formula, space group, case, experiment, functional, remark, result
monoclinic K2In2S3Te, "C2, No. 5", +2% (010) biaxial strain, -, HSEsol, -, calculated smallest direct gap 2.641 eV
rhombohedral MgHg2Zn2Te5, "R3m, No. 160", "R3m configuration, 29% heteroatomic pairs", -, DFT (PBEsol), -, formation energy -0.35 eV per atom
trigonal LaIrNbO6, "P-31c, No. 163", -, -, DFT (PBEsol), -, volume 13.7 Å³ per atom
orthorhombic Nb5Sb, "Cmmm, No. 65", -, -, PET-OMat-S (machine-learned potential), -, shear modulus (Hill average) 52.04 GPa; Young's modulus (Hill average) 141.1 GPa; Poisson's ratio (Hill average) 0.356; longitudinal speed of sound in a polycrystal 5.183 km/s; transverse speed of sound in a polycrystal 2.452 km/s; elastic Debye temperature 309.2 K
orthorhombic Cs2AuBi, "Cmcm, No. 63", -1.5% (100) biaxial strain, -, hybrid DFT (HSE06), -, lattice constant a 12.04 Å; lattice constant b 7.987 Å; lattice constant c 7.382 Å; density 6.287 g/cm³; mean distance to the nearest neighbour 3.215 Å; shortest distance from Bi to its first shell of neighbours 2.741 Å
rhombohedral W4V3, "R-3m, No. 166", -, -, SevenNet-0 (machine-learned potential), -, bulk modulus 274 GPa
rhombohedral ZnZrO3, "R3c, No. 161", -, -, PET-OMat-S (machine-learned potential), -, shear modulus (Hill average) 61.52 GPa; Young's modulus (Hill average) 161.0 GPa; elastic constant C11 243.4 GPa; elastic constant C12 110.0 GPa; elastic constant C13 89.18 GPa; elastic constant C33 207.4 GPa
InHOSe, P21/m, -, -, SevenNet-0 (machine-learned potential), -, formation energy -0.98 eV per atom
Ni3B2, Immm, +2% uniaxial strain along [001], -, WC, -, calculated band gap 0.00 eV
tetragonal BaCaTe2, "P4/mmm, No. 123", -, -, DFT (PBEsol), -, shear modulus (Hill average) 20.09 GPa; Young's modulus (Hill average) 50.68 GPa; elastic constant C11 60.80 GPa; elastic constant C12 34.88 GPa; elastic constant C13 10.49 GPa
tetrataenite (FeNi), -, +2.4% [001] uniaxial strain, "unstrained Fe0.5Ni0.5 (alloy, Fm-3m): saturation moment per atom 1.69 μB (experimental value quoted from Swartzendruber et al.)", DFT (PBEsol), -, net magnetic moment 1.58 μB per atom
A15 Nb3Si, Pm-3n, +2.4% biaxial strain in the (111) plane, -, vdW-DF2, -, density of states within about 0.2 eV of the Fermi level 1.326 states/eV per atom
trigonal Y2STeH2, "P-3m1, No. 164", fixed La2STeH2 cell, -, hybrid DFT (HSE06), -, calculated band gap 2.40 eV
tetragonal Ti3Fe4Sn, "P4/mmm, No. 123", fixed Ti3Fe4Ga cell, -, WC, -, density of states within about 0.2 eV of the Fermi level 0.377 states/eV per atom
orthorhombic PbZrO3, -, -, -, DFT (PBEsol), -, calculated band gap 2.68 eV
GeS2, P42/nmc, -, GeS2 (phase not stated): band gap 3.4 eV, DFT-LDA, -, calculated band gap 0.95 eV
tetragonal MnFe3Co3Ni, "P4mm, No. 99", -, -, DFT (PBEsol), -, formation energy 0.01 eV per atom
rhombohedral NiCu2Mn2O6, "R3, No. 146", -, -, AM05, doubtful, hole mass (harmonic mean over directions) 1.892 m_e
orthorhombic BeSiN2, "Pca21, No. 29", -, BeSiN2 (Pna21): volume 8.36 Å³/atom (diffraction), PET-OMAD-S (machine-learned potential), -, volume 8.5 Å³ per atom
trigonal CoMn, "P-3m1, No. 164", -, -, hybrid DFT (HSE06), -, calculated band gap 0.00 eV
beta-BiFeO3, Pnma, at 2 GPa, BiFeO3 (R3c) at ambient pressure: ordered moment 3.75 μB (for Fe), DFT (PBEsol), not the ground state, density of states within about 0.4 eV of the Fermi level 0.647 states/eV per atom; spin polarisation near the Fermi level -58.18 %; largest spin moment on one atom 2.660 μB
monoclinic MgTa2O6, "C2/m, No. 12", -, "MgTa2O6 (P42/mnm): bulk modulus 205.8 GPa (powder, high-pressure synchrotron X-ray diffraction)", CHGNet 0.3.0+D3(BJ) (machine-learned potential), -, bulk modulus 114 GPa
Cs2Li4MoO6, P-3m1, -, -, DFT (r2SCAN), -, calculated smallest direct gap 2.740 eV
tetragonal AgCuHgSiSe4, "I-4, No. 82", -, -, DFT (r2SCAN), -, calculated band gap 0.16 eV